When the InAu₂Sm (100) surface (Fm3̄m, No. 225) (terminated by a half layer of Au, with SmIn beneath) is calculated with DFT-r2SCAN, the γ_surf is 1.17 J/m2.
When P on Si's site in AgAlSiSe4 (I-4) is calculated with r2SCAN+rVV10 with HSE06 band edges, the no. of unpaired e⁻ (charge +1) is 0.00, the no. of unpaired e⁻ (charge 0) is 1 and the no. of unpaired e⁻ (charge -1) is 0.00.
When Mg replacing Sc (Mg_Sc) in ordered Sc₂Se₀.₅S₂.₅ (C2/m, No. 12) (4i site at (0.49, 0, 0.73)) is calculated with DD-RSH-CAM (remark: further charges may be stable), the (+1/0) thermodynamic transition level above the valence band edge is 0.21 eV, the (+1/0) thermodynamic transition level below the conduction band edge is 1.07 eV, the (0/-1) thermodynamic transition level above the valence band edge is 0.35 eV and the (0/-1) thermodynamic transition level below the conduction band edge is 0.93 eV.
We ran DFT-HSE06 on the As-As pair (As_Te–As_Te) in cadmium(II) telluride (remark: a lower state of As_Te–As_Te(-1) may be missing) and found that its (-1/-2) thermodynamic transition level above the valence band edge is 0.58 eV and its (-1/-2) thermodynamic transition level below the conduction band edge is 0.93 eV.
When CoNbAs (Pnma, No. 62) is calculated with DFT-r2SCAN, the Co–As nearest-neighbor distance is 2.33 Å and the Nb–As nearest-neighbor distance is 2.65 Å.
We ran DFT-r2SCAN on the (001) surface of VCoSi (Pnma) (ending in V over Si, from the bulk band edges) and found that its ionisation energy is 3.96 eV.
We ran DFT-r2SCAN on a neutral vacant Cu site (Va_Cu) in SnCuZr (Pnma, No. 62) (copper-rich environment) and found that its formation energy before relaxation is 0.72 eV and its change in total magnetic moment is 0.0 μB.
We ran r2SCAN+rVV10 on the (102) surface of BiSbSe3 (Pnma) (ending in Se over Bi) and found that its theoretical surface bandgap Eg is 0.96 eV.
We ran r2SCAN with HSE06 band edges on a Na-on-Zn antisite defect (Na_Zn) in sodium zinc orthophosphate (P2₁/c, No. 14) (at the allowed chemical potentials that minimize its formation energy) (remark: further charges may be stable) and found that its formation energy at the VBM for charge state 0 is 1.55 eV and its formation energy at the VBM for charge state -1 is 3.48 eV.
We ran DFT-HSE06 on the Zn₂GeSiAs₄ (001) surface (I4̄, No. 82) (terminated by a half layer of As, with ZnGe beneath, from the bulk band edges) and found that its electron affinity (EA) is 3.98 eV.
We ran r2SCAN with HSE06 band edges on interstitial H in Cu2O (Pn-3m) and found that its (0/-1) thermodynamic transition level above the valence band edge is 1.70 eV and its (0/-1) thermodynamic transition level below the conduction band edge is 0.33 eV.
We ran DFT-HSE06 on the (101) surface of C5H10ErNO8 (P21) (ending in O (out of NO2) over 2 O (out of C2H5O2), half a plane of H, C, C2H5 (out of C2H5O2), NO (out of NO2) and 2 O, from the bulk band edges) (remark: 4f levels left out) and found that its electron affinity (EA) is 2.19 eV.
We ran r2SCAN with HSE06 band edges on Al replacing Ti (Al_Ti) in Ti₂Tb₂O₅S₂ (I4/mmm, No. 139) (remark: 4f levels left out) and found that its (0/-1) thermodynamic transition level above the valence band edge is 0.01 eV and its (0/-1) thermodynamic transition level below the conduction band edge is 1.89 eV.
When a random mixed crystal of Cu₂CdSiSe₃S (Pmn2₁, No. 31) is calculated with DFT-HSE06, the theoretical band gap Eg is 1.76 eV.
We ran r2SCAN with HSE06 band edges on Zr replacing Sc (Zr_Sc) in scheelite-type scandium orthovanadate (I4₁/a, No. 88) (remark: further charges may be stable) and found that its no. of unpaired e⁻ (charge +1) is 0.00 and its no. of unpaired e⁻ (charge 0) is 1.
We ran DFT-HSE06 on the rock-salt strontium monotelluride (210) surface (Fm3̄m, No. 225) (SrTe-terminated, with SrTe beneath, from the bulk band edges) and found that its electron affinity (EA) is 2.48 eV. Measurements on SrTe (Fm-3m) find an electron affinity of 2.4 eV (temperature dependence of conductivity and thermionic emission).
When the C₃₀H₂₈Co₂N₆O₁₀ (101̄) surface (P1̄, No. 2) (terminated by H (out of CH₂), with 3 H (out of C₂H₃O), C₂H₂ (out of C₃H₃), C, 2 N (out of CoHN₂), 2 C (out of C₂O), CO (out of CNO), 2 H, C (out of CH), H, H, O, H, CH, a half layer of H, CN (out of CNO), C₂O, CoHN₂, C, C₃H₂ (out of C₃H₃) and C₂H₃O beneath and, on the other side, terminated by H (out of C₃H₃), with O (out of CNO), a half layer of H, H, O, H (out of CH), N (out of CNO), O (out of C₂O), CoH (out of CoHN₂), CH (out of C₃H₃), C₂O (out of C₂H₃O), 2 C, CH (out of CH₂) and C beneath) is calculated with r2SCAN+rVV10, the avg. surface energy γs is 0.28 J/m2, the energy of filled surface states above the top of the valence band is 0.16 eV, the surface LUMO depth below the bulk conduction band minimum is 0.40 eV and the half the trace of the mean surface stress tensor (tensile positive) is -0.1 N/m.
When the In₄HgTe₂Se (101̄) surface (P2/m, No. 10) (In-terminated, with TeSe beneath) is calculated with r2SCAN+rVV10, the work function Φ is 4.55 eV.
We ran DFT-r2SCAN on the (0001) surface of Sr6GaN5 (P63/mcm) (ending in half a plane of Sr over 2 N) (remark: The ionisation energy lies outside the usual range, so it may be wrong) and found that its work function Φ is 2.30 eV.
We ran r2SCAN+rVV10 on AuVO4 (Cc) and found that its ΔHf is -1.40 eV/atom.
We ran DFT-HSE06 on the Ti-Sr pair (Ti_Zr–Sr_Zr) in baddeleyite (zirconium oxide) and found that its complex binding energy for Sr_Zr′′ + Ti_Zr× ⇌ (Sr_Zr-Ti_Zr)′′ (positive if bound) is 0.51 eV and its complex binding energy for Sr_Zr′′ + Ti_Zr′ ⇌ (Sr_Zr-Ti_Zr)′′′ (positive if bound) is -0.13 eV.
When the ramsdellite titanium(IV) oxide (101) surface (Pnma, No. 62) (O-terminated, with TiO beneath) is calculated with DFT-r2SCAN, the outward relaxation of surface O atoms relative to the slab center is 0.05 Å.
We ran r2SCAN with HSE06 band edges on a vacant Mo site (Va_Mo) in Mo₂Sr₅N₇ (P1̄, No. 2) (2i site at (0.38, 0.79, 0.41)) and found that its (0/-1) thermodynamic transition level above the valence band edge is 1.41 eV and its (0/-1) thermodynamic transition level below the conduction band edge is 0.68 eV.
We ran r2SCAN+rVV10 on Bi₄Hg₃Sb₂ (P1̄, No. 2) and found that its DOS(EF) (with SOC) is 0.36 per eV per atom.